MnCu<sub>3</sub> (space group Cmmm), -0.75% axial strain in the [010] direction; SevenNet-0 (machine-learned potential) (remark: not the ground state); volume 12.4 Å^3/atom
ordered Sn<sub>0.25</sub>Ge<sub>0.625</sub>Si<sub>0.125</sub> (space group I-42m), under biaxial strain of -1% in the (001) plane; DFT (PBEsol); volume 24.9 Å^3/atom
ordered Mg<sub>0.5</sub>Zn<sub>0.5</sub>O (space group Cm), under biaxial strain of +1% in the (100) plane; DFT (PBEsol); volume 11.9 Å^3/atom
ordered Sn<sub>0.5</sub>Ge<sub>0.5</sub> (space group R-3m), +1.5% axial strain in the [11-20] direction; GFN1-xTB (tight binding); volume 28.5 Å^3/atom
BAlP<sub>2</sub> (space group P3m1); MS2; volume 15.8 Å^3/atom
CoNiGeSi (space group P2<sub>1</sub>), under biaxial strain of +1.6% in the (001) plane; DFT (PBE); volume 12.1 Å^3/atom
In<sub>2</sub>GeSiO<sub>7</sub> (space group Cm); MACE-MPA-0 (machine-learned potential); volume 12.9 Å^3/atom
MoSi2-type Hf2Cu (space group I4/mmm); PET-OMat-S (machine-learned potential); volume 18.7 Å^3/atom [measured: volume 18.64 Å³/atom (diffraction)]
half-Heusler YNiBi; DFT (PBE); volume 22.7 Å^3/atom
GaB<sub>5</sub>N<sub>4</sub>Sb<sub>2</sub> (space group Amm2); DFT (LDA); volume 12.4 Å^3/atom
Na<sub>2</sub>H<sub>2</sub>OTe (space group Pm); DFT (LDA); volume 17.4 Å^3/atom
Mg<sub>2</sub>LaPO<sub>2</sub> (space group I4/mmm); DFT (PBEsol); volume 16.3 Å^3/atom
HfSi<sub>4</sub>CGe<sub>4</sub> (space group R3m); DFT (r2SCAN); volume 19.2 Å^3/atom
Co<sub>3</sub>NiSi<sub>4</sub> (space group R3), under biaxial strain of -1% in the (0001) plane; GFN1-xTB (tight binding); volume 11.6 Å^3/atom
TaRuNiAl (space group P4mm); PET-OMat-S (machine-learned potential); volume 14.2 Å^3/atom
Mg2SnSiN4 (space group I-42m); PET-OMat-S+D3(BJ) (machine-learned potential); volume 12.1 Å^3/atom
Si5C3Ge2 (space group Imm2); DFT (LDA); volume 13.0 Å^3/atom
rock-salt GeSe (space group Fm-3m); DFT (r2SCAN); volume 22.2 Å^3/atom [measured: GeSe (Pnma): volume 22.57 Å³/atom (diffraction)]
TiPdGe (space group P-62m); MACE-MPA-0 (machine-learned potential); volume 15.8 Å^3/atom [measured: volume 15.52 Å³/atom (293 K, diffraction)]
NbSi<sub>4</sub>C<sub>5</sub> (space group P3m1); DFT (PBEsol); volume 11.1 Å^3/atom
TiV<sub>4</sub>Mo (space group F-43m); PET-OMAD-S (machine-learned potential); volume 14.0 Å^3/atom
HgBa<sub>2</sub>CuO<sub>4</sub> (space group P4/mmm); DFT (PBEsol); volume 18.0 Å^3/atom
BaPbSn<sub>2</sub>O<sub>6</sub> (space group P4/mmm); DFT (PBEsol); volume 13.8 Å^3/atom
CoNi<sub>2</sub>Si<sub>6</sub> (space group Immm), pressure: 2.5 GPa; SevenNet-0 (machine-learned potential); volume 13.0 Å^3/atom